Computed values

KF3 in R-3m was studied in DD-r²SCANH, where its calculated band gap equals 6.9 eV.

intermetallic Sc3Ni6ZnIn2 in Immm, No. 71 was studied in DFT-r2SCAN, where its calculated band gap equals 0.0 eV.

Experimentally, unstrained GeSe2O6 (P21/c) has a band gap of 5.27 eV (powder, optical diffuse reflectance). Within PBEsol0, GeSe2O6 in P2_1/c, No. 14 ((100) plane strained biaxially by +1%, remaining dimensions unchanged) is found to have a calculated band gap of 6.4 eV.

Within LC-ωPBE, RbKS5 (rubidium potassium sulfide) in Cm, No. 8 (in the unit cell of RbKSe5) is found to have a calculated band gap of 7.4 eV.

intermetallic MoCu6Zn in P4/mmm, No. 123 was studied in DFT-HSE06, where its calculated band gap equals 0.0 eV.

Within DD-RSH-CAM, Sr2YAgSe4 (strontium yttrium silver selenide) in P2/m, No. 10 is found to have a calculated band gap of 2.1 eV.

Sr4As in Pm-3m (on the lattice of Ba4As) was studied in DFT-r2SCAN, where its calculated band gap equals 0.0 eV.

Within HSEsol, SnSeTe in P-3m1, No. 164 (in the unit cell of TiSeTe) is found to have a calculated band gap of 0.0 eV.